1. SrPb₄Se₅ in Immm, no. 71: OFR2 (remark: doubtful: it includes the strain energy of another functional's geometry) E_f -0.94 eV per atom
2. SOCl2 in P21/m, at 2 GPa: HSE06+D3(BJ) calculated minimum direct energy gap 4.828 eV
3. MgCdSSe in P3m1, no. 156, at 2 GPa: r²SCAN volume per atom 24.9 A^3/atom
4. NbPt in P4/mmm: GGA-PBEsol volumetric mass density 15.10 g/cm3, mean nearest-neighbor separation 2.785 Å, lattice parameter along the a axis 2.785 Å, c lattice constant 4.083 Å, mean bond length between the Nb site and its 12 nearest neighbours 2.819 Å
5. Mg6SO3Se2 in P1, +2% biaxial strain in the (100) plane: r²SCAN volume per atom 17.8 A^3/atom
6. Bi₂O₂Se in I4/mmm, no. 139: N12 E_f -1.01 eV per atom [lab value: formation enthalpy = -437.7 kJ/mol (298 K, temperature dependence of measured decomposition pressure)]
7. CdHgZn₃S₅ in Imm2, no. 44: DD-RSH-CAM calculated minimum direct energy gap 2.634 eV
8. OsGaAl in I4mm, no. 107: GGA-PBEsol (remark: without LO-TO splitting) highest Γ-point phonon frequency 380 cm-1